Simulation summary

At the PBE level, AgInSSe in I2₁2₁2₁ shows a volume per atom of 27.0 Å3/atom.
According to MACE-MPA-0 (machine-learned potential), Sr2AsNbTe6 in P-3m1 has a volume per atom of 33.2 Å3/atom.
According to PBE, β1-NiZn in P4/mmm has a volume per atom of 12.2 Å3/atom. Experiment gives it a volume of 12.19 Å³/atom (diffraction).
At the LDA level, Sc₂YN₃ in Immm shows a volume per atom of 12.0 Å3/atom.
At the LDA level, Al (aluminium) in I4₁/amd shows a volume per atom of 18.4 Å3/atom. When Al (Fm-3m) is measured, the volume is 16.41 Å³/atom (diffraction).
At the r2SCAN level, SnGe3C4 in Pm shows a volume per atom of 13.4 Å3/atom.
At the LDA level, ordered WS₀.₅Se₁.₅ in P3m1 shows a volume per atom of 18.9 Å3/atom.
According to PET-OMat-S+D3(BJ) (machine-learned potential), ordered Cd₀.₄Zn₀.₆S in R3m has a volume per atom of 21.6 Å3/atom.